Formula; Symmetry; Theory; Net magnetic moment [μB/atom]; experiment
K2LiCrSe4; Fddd; r2SCAN+rVV10; 0.12; -
PbNiPdO4; Imma, No. 74; r2SCAN+U; 0.00; -
Fe4ZnAl5; Pmmm, No. 47; DFT (r2SCAN); 0.00; -
Ce2Pt2Pb; P4/mbm; DFT (r2SCAN); 0.00; -
RbKRuBr6; C2; r2SCAN+rVV10; 0.00; -
K2Np3TiO12; R-3m, No. 166; DFT (r2SCAN); 0.00; -
VNi6Pt5; Immm, No. 71; DFT (r2SCAN); 0.29; -
TiCoSn; Pnma, No. 62; DFT (r2SCAN); 0.00; TiCoSn (C1_b half-Heusler, F-43m): saturation moment per atom 0.119 μB
Li2NiCo(PO4)2; P21/m; r2SCAN+U; 0.00; -
Nb5Cr4Mn; P4/mmm, No. 123; DFT (r2SCAN); 0.29; -
double perovskite Ba2MnMoO6; -; r2SCAN+U; 0.00; -
URhGe; Pnma, No. 62; DFT (r2SCAN); 0.00; saturation moment per atom 0.1357 μB (single crystal, 2 K, SQUID magnetometry)
CrHfVO6; P42nm, No. 102; r2SCAN+U; 0.33; -
C12H8Ag2FeN8; C2/c, No. 15; r2SCAN+rVV10; 0.00; -
CsPuSF2; Cmcm, No. 63; DFT (r2SCAN); 1.00; -
Li3La2PaSe6; C2/m; r2SCAN+rVV10; 0.00; -
Ta3Mn7FeAl; P3m1; DFT (r2SCAN); 0.00; -
CrRh2Te4; C2/m, No. 12; DFT (r2SCAN); 0.00; -
Sr2GdNbO6; P21/c; DFT (r2SCAN); 0.70; -
CuMg2Nb2O8; C2/c, No. 15; r2SCAN+U; 0.08; -
La3NiSi3; C2/m; DFT (r2SCAN); 0.00; -
K3FeTa2O9; P-3m1, No. 164; r2SCAN+U; 0.47; -
maricite NaFePO4; -; r2SCAN+U; 0.00; -
Ag8MnSe6; Pmn21; DFT (r2SCAN); 0.20; -